Crystal, Space group, System, Method, Remark, Result, measured
SiTe(11-20) slab, R3m, -, r2SCAN+rVV10, -, surface energy 0.5 J/m², -
TlHgCa2, Amm2, -, DFT (r2SCAN), -, density 6.99 g/cm³; energy above competing phases 43 meV/atom; cohesive energy 2.21 eV/atom; states at Fermi level 0.47 per eV per atom, -
TaSrF7, P21/m, -, DFT (r2SCAN), -, calculated least direct gap 6.39 eV, -
SnP2Se6, R3, -, "derived from AMSET without the carriers' screening of phonons (r2SCAN's bands fitted to HSE06's, with spin-orbit coupling), and from the phonons' Boltzmann equation (r2SCAN+rVV10)", -, peak figure of merit with holes at 900 K for the lattice scaled from 300 K 0.677, -
Nb5Si3B, P63/mcm, -, DFT (r2SCAN), -, density 6.99 g/cm³; energy above competing phases -6 meV/atom; cohesive energy 6.57 eV/atom; states at Fermi level 0.46 per eV per atom, -
Ta5W3, P4/mmm, -, r2SCAN+rVV10, -, shear modulus 68 GPa; Young's modulus 187 GPa, -
Ta3LuO9, P21/m, -, hybrid DFT (HSE06), -, calculated least direct gap 5.11 eV, -
CaScO(BO3), Pnma, -, DFT (r2SCAN), -, density 3.29 g/cm³; energy above competing phases -12 meV/atom; cohesive energy 6.74 eV/atom, -
Ti4Ni2As3, P21/m, -, r2SCAN+rVV10, -, density 6.88 g/cm³; energy above competing phases 32 meV/atom; cohesive energy 5.17 eV/atom; states at Fermi level 0.66 per eV per atom, -
Li2TiV2O6, C2/m, -, r2SCANh, -, volume 10 Å³ per atom, -
Fe2Co3Si, P-3m1, pH: 7, "a Pourbaix diagram (r2SCAN, with tabulated energies of ions and oxides)", -, "driving force to decompose in water at pH 7 and 1.23 V 3.84 eV per atom; share of its atoms other than O and H that dissolve or leave as gas at pH 7 and 1.23 V 17 %; volume of the solids with oxygen that it turns into at pH 7 and 1.23 V, over its own 2.1", -
scheelite-type Mo2SmLiO8, I-4, -, hybrid DFT (HSE06), -, density 5.19 g/cm³, -
ScY2S3, P-3m1, -, r2SCAN+rVV10, -, formation energy -2.2 eV per atom, -
Pb2Ga7, P-31m, -, DFT (r2SCAN), -, density 7.41 g/cm³; energy above competing phases 161 meV/atom; cohesive energy 2.67 eV/atom; states at Fermi level 0.37 per eV per atom, -
CuGeAsSe, Pca21, -, r2SCAN+rVV10, -, volume 21 Å³ per atom, -
K3Tl4Te4, Immm, "wavelength: 555, thickness: 200", "PBEsol, for the best-conducting or the mean polarisation", above a zero of ε1 at 0.80 eV that is too damped to count, energy of the lowest plasmon for the best-conducting or the mean polarisation 10.14 eV, -
KBa4O5, I4/m, -, r2SCAN+rVV10, -, volume 20 Å³ per atom, -
SnHgRb2Te4, I-42m, -, hybrid DFT (HSE06), -, formation energy -0.7 eV per atom, -
CsScS2O8, P-3m1, -, r2SCAN+rVV10, -, density 3.08 g/cm³; energy above competing phases 13 meV/atom; cohesive energy 5.08 eV/atom, "CsScS2O8 (trigonal, anhydrous alum type, P321): density 3.065 g/cm³ (293 K, pycnometry)"
FeSrSbO5, C2/c, -, "r2SCAN+U, with HSE06's ε∞", -, static dielectric constant 11, -
Nb2Ca4O9, P-3c1, -, hybrid DFT (HSE06), -, volume 13 Å³ per atom, -
Ti3ScN4, Cmmm, -, "r2SCAN, from the Fermi surface", -, mean plasma frequency 5.97 eV, "Ti0.75Sc0.25N (alloy, Fm-3m): plasma energy 6.7 eV (film, spectroscopic ellipsometry)"
RuLuSr2O6 double perovskite, -, "double counting: following, kelvin: 600", PBEsol+DMFT at 600 K, -, "magnetic ions' share of the states at the poorer edge of the gap by DMFT, taken as 0 if there is no gap or a wide band sets it 51 %", -
Sc3Te2Se2, C2/m, -, DFT (r2SCAN), -, formation energy -1.7 eV per atom, -
Bi4As2Se3, P-3m1, -, hybrid DFT (HSE06), -, calculated band gap 0.0 eV, -
Pt4Mg3Sc, Pmma, -, DFT (r2SCAN), -, ratio of the second-greatest to the greatest of the three principal plasma energies 0.97; share of sunlight that a flat surface absorbs 31 %; transmittance of daylight through a film 10 nm thick 29 %; plasmonic quality −ε1/ε2 at 633 nm 0.81; reflectance at 633 nm 71 %; contrast of the reflectance between polarisations at 633 nm 10 points, -
Cd3(PO4)2, P21/c, -, BSE on r2SCAN, -, linear dichroism of the O K edge 2.27 Mb; depth of the O K edge's first peak under the conduction band by the Bethe-Salpeter equation -0.3 eV, -
NaTlS3, Cmc21, (100) surface, r2SCAN+rVV10, -, ionization energy 5.2 eV, -
Zr2LuN3(010) slab, Immm, -, DFT (r2SCAN), -, surface energy 1.5 J/m², -
Ga3SiCN3, Pm, -, r2SCAN+rVV10, -, static dielectric constant 10, -
Cu4YBa2O8 (Y124), -, -, DFT (r2SCAN), -, formation energy -1.9 eV per atom, -
GaZn2Hf(112) slab, P4/mmm, -, r2SCAN+rVV10, -, surface energy 2.0 J/m², -